First-principles data

crystal  space group  system  method  remark  result  observed
CrMoN$_2$  #156  -  SevenNet-0 (machine-learned potential)  without LO-TO splitting  highest optical phonon frequency at Γ 633 cm⁻¹  -
rocksalt titanium carbide  -  -  DFT (PBEsol)  -  density 5.021 g/cm³; average nearest-neighbor distance ⟨d$_{NN}$⟩ 2.147 Å; a 4.295 Å; Ti-site bond length averaged over the 6 nearest neighbours 2.147 Å  density 4.93 g/cm³ (cubic, 293 K), a = 4.329 Å (face-centred cubic)
IrNi$_3$Si$_8$  #65  -  GFN1-xTB (tight binding)  -  lowest zone-center optical phonon frequency (negative if imaginary) -101.1 cm⁻¹  -
MgTb$_2$Mn$_2$  #127  -  DFT (PBE)  -  a 7.605 Å; unit-cell edge length c 3.899 Å  -
SnGeSe$_2$  #31  under biaxial strain of -2.25% in the (010) plane  rev-vdW-DF2  -  a 3.942 Å; b lattice parameter 11.40 Å; unit-cell edge length c 4.352 Å; density 5.929 g/cm³; average nearest-neighbor distance ⟨d$_{NN}$⟩ 2.694 Å; shortest Sn–neighbor distance in the first coordination shell 2.798 Å  -
CdSnMgO$_3$  #25  pressure: 12 GPa  DFT (PBEsol)  -  cell volume per atom 12.0 Å³ per atom  -
Ag$_5$PdSn$_2$  #25  -  DFT (PBE)  -  formation energy from the elements -0.10 eV per atom  -
Cu$_2$GaAlTe$_4$  #82  under biaxial strain of +1% in the (001) plane  DFT (r2SCAN)  -  theoretical band gap 0.90 eV  Cu2GaAlTe4 (alloy, I-42d): band gap 1.65 eV (film, optical absorption)
WHfTe$_4$  -  2D slab, +1% equibiaxial in-plane strain  SCAN  -  vacuum work function 5.26 eV  -
hafnium silicate (HfSiO$_4$)  #65  lattice fixed to that of TiSiO$_4$  DFT (r2SCAN)  -  theoretical band gap 2.30 eV  unstrained HfSiO4 (amorphous): band gap 6.0 eV
AuHg  P63/mmc  -  PET-OMat-S (machine-learned potential)  -  formation energy from the elements 0.00 eV per atom  -
Ga$_2$AuBi$_3$  #191  -  PET-OMAD-S (machine-learned potential)  -  formation energy from the elements 0.07 eV per atom  -
PdNi  #12  -  DFT-LDA  doubtful: it includes the strain energy of another functional's geometry  formation energy from the elements 0.06 eV per atom  -
rock-salt CdTe  Fm-3m  -  revPBE  -  mean density of states in a window of roughly ±0.2 eV centred on E$_F$ 0.416 states/eV per atom; average band velocity magnitude at E$_F$ 4.999 10⁵ m/s  -
Cs4InVP4  I222  strained +2.25% in shear between [010] and [100]  DFT (r2SCAN)  -  theoretical band gap 0.54 eV  -
Sn$_5$Si$_3$  #1  -2.4% biaxial strain parallel to (001), zero out-of-plane strain  DFT (PBEsol)  -  average nearest-neighbor distance ⟨d$_{NN}$⟩ 2.527 Å; shortest Sn–neighbor distance in the first coordination shell 2.571 Å; distance from Sn to its farthest first-shell neighbor 3.068 Å  -
ZnFe$_2$HfO$_6$  #146  -  DFT (PBE)  -  magnetic moment 0.00 μ_B/atom  -
SnSi5C6  P3m1  +4.5% uniaxial strain along [0001]  MACE-MPA-0 (machine-learned potential)  -  strain-induced change in total energy 28.13 meV atom⁻¹; axial stress under uniaxial loading (tensile positive) 16.86 GPa  -
Mg$_6$WSO$_{12}$  #148  -  DFT (r2SCAN)  -  formation energy from the elements -2.51 eV per atom  -
HfZr2TiO8  C222  C222 order with 50% unlike pairs  WC  doubtful: it includes the strain energy of another functional's geometry  formation energy from the elements -3.41 eV per atom  -
CdZnTe2  P3m1  -  DFT (PBEsol)  -  cell volume per atom 31.0 Å³ per atom  -
boron nitride (BN)  #187  under biaxial strain of +4.5% in the (0001) plane  r²SCAN+rVV10  -  strain-induced change in total energy 111.9 meV atom⁻¹; average in-plane stress (tensile positive) 41.49 GPa  -
NbWSe$_4$  #164  -  r²SCAN+D3(BJ)  -  formation energy from the elements -0.78 eV per atom  -
AlGa$_2$SbAs$_2$  #156  under biaxial strain of +2% in the (10$\bar{1}$0) plane  DFT (PBEsol)  doubtful: the gap is so narrow that the bands may be crossed or inverted  theoretical minimum direct energy gap 0.022 eV  -
In$_3$GaAl$_2$N$_6$  #8  -  rev-vdW-DF2  -  average electron effective mass 0.14 m0  -
epsilon-Cu$_3$Sn  #59  -1% [001] uniaxial strain  PET-OMAD-S (machine-learned potential)  -  strain-induced change in total energy 0.336 meV atom⁻¹; axial stress under uniaxial loading (tensile positive) -0.795 GPa  -
Sn$_2$GeSiO$_8$  #47  -0.8% [100] uniaxial strain  rigid-ion Morse (force field)  -  strain-induced change in total energy 0.773 meV atom⁻¹; axial stress under uniaxial loading (tensile positive) -2.981 GPa  -
CdHgSe$_2$  #156  -  SevenNet-l3i5 (machine-learned potential)  -  cell volume per atom 30.4 Å³ per atom  -
carbon (C)  #227  -  DFT-LDA  -  cell volume per atom 5.5 Å³ per atom  volume 5.67 Å³/atom (303 K, diffraction)
NaMn$_2$InTe$_4$  #121  +1.5% [110] uniaxial strain  SevenNet-l3i5+D3(BJ) (machine-learned potential)  -  cell volume per atom 33.5 Å³ per atom  -
Tl2ClI  -  sheet, +6% biaxial strain in its plane  DFT-LDA  doubtful  ionization potential 5.41 eV  -
As4S3Te3  Immm  -  DFT-LDA  -  mean density of states in a window of roughly ±0.2 eV centred on E$_F$ 0.500 states/eV per atom  -